First-principles data

Calculations on Nd3Fe5O12 [Ia-3d, No. 230] with r²SCAN+U yield a volume of 12.6 Å³/atom. As measured, Nd3Fe5O12 (Ia-3d) has a volume of 12.60 Å³/atom (293 K, diffraction). With r2SCAN meta-GGA, we obtain for Fe2As(11-21) [P-62m, No. 189] a surface energy of 0.50 J/m2. Calculations on Mg16Sb8N23F(10-1) [P1, No. 1] with r2SCAN meta-GGA yield a surface energy of 1.42 J/m2. With r2SCAN meta-GGA, we obtain for Ge10O17 [P1] a magnetic moment of 0.00 μB/atom. Calculations on GaAl2P3 [Cmc2_1, No. 36] with evGW0 from r²SCAN yield a least direct gap by evGW0 of 3.22 eV. Calculations on ordered Hf0.25Ti0.75Ir [I4/mmm, No. 139] with r2SCAN meta-GGA yield a shear modulus of 86 GPa and a Young's modulus of 231 GPa. With r2SCAN meta-GGA, we obtain for the (10-10) facet of PrO(NO3) [P-62c, No. 190] (remark: 4f levels left out) a semilocal ionisation energy of 5.21 eV and a semilocal electron affinity of 3.13 eV. Calculations on a neutral Cu vacancy in Cs6Cu12ScTi2Mo2ReTe8Se12S4 [C2] with r2SCAN meta-GGA yield a change of the net moment by a vacancy of 1 μB. With r2SCAN meta-GGA, we obtain for γ-Ge2SiN4 a theoretical band gap of 2.21 eV. With r2SCAN meta-GGA, we obtain for Zr [Cmcm] a density of 6.50 g/cm³, an energy above competing phases of 49 meV/atom, a cohesive energy of 5.64 eV/atom and a states at Fermi level of 1.19 per eV per atom. When Zr (P63/mmc) is measured, the cohesive energy is 6.31 eV per atom (sublimation energy). When Zr (α, P63/mmc) is measured, the density is 6.5 g/cm³. Calculations on LiLaOTe(001) [P4/nmm, No. 129] with r²SCAN+rVV10 yield a semilocal ionisation energy of 4.58 eV and a semilocal electron affinity of 1.96 eV. With the study of adsorption in HSE06+D4 (starting from r²SCAN+rVV10's structures), we obtain for Mg2RhAgSb2(110) [I-42d, No. 122] an adsorption energy of H by HSE06+D4 of -0.46 eV. With r2SCAN meta-GGA, we obtain for NbP(107) [I4_1md, No. 109] a surface energy of 2.40 J/m2. With r²SCAN+rVV10, we obtain for Lu2HfSnS6(012) [Fdd2, No. 43] a surface energy of 0.62 J/m2. Calculations on CuNb2O6(101) [C2/c, No. 15] with r2SCAN meta-GGA yield a surface energy of 0.56 J/m2. With r2SCAN meta-GGA, we obtain for the (010) surface of beta-ZrSi [Cmcm] (remark: on (010), next to Zr) a barrier to splitting gaseous CH4 in r2SCAN of 0.74 eV, a barrier to splitting adsorbed CH4 in r2SCAN of 0.98 eV, a transition-state energy for splitting CH4 in r2SCAN of 0.74 eV and an energy of CH4's fragments side by side in r2SCAN of -0.20 eV.